DFT (LDA) run on (100)-oriented Si2CN4 surface in Aea2, orthorhombic, t_film = 11.0 Å finished: electron affinity = 3.30 eV
HSE06@PBE run on (001)-oriented B1 NaBr surface, t_film = 11.8 Å finished: electron affinity = 1.83 eV; vs measured: NaBr (Fm-3m): electron affinity = 0.4 eV (experimental parameter quoted from the review by Poole et al.)
DFT-PBEsol run on SiO2, film, in (001) orientation,, ~9 Å thick finished: electron affinity = 4.47 eV
DFT-PBEsol run on As2Se3, point defect V_{Se}^0 (site 1 of 2) in a sheet, 30-atom host supercell finished: electron affinity = 3.88 eV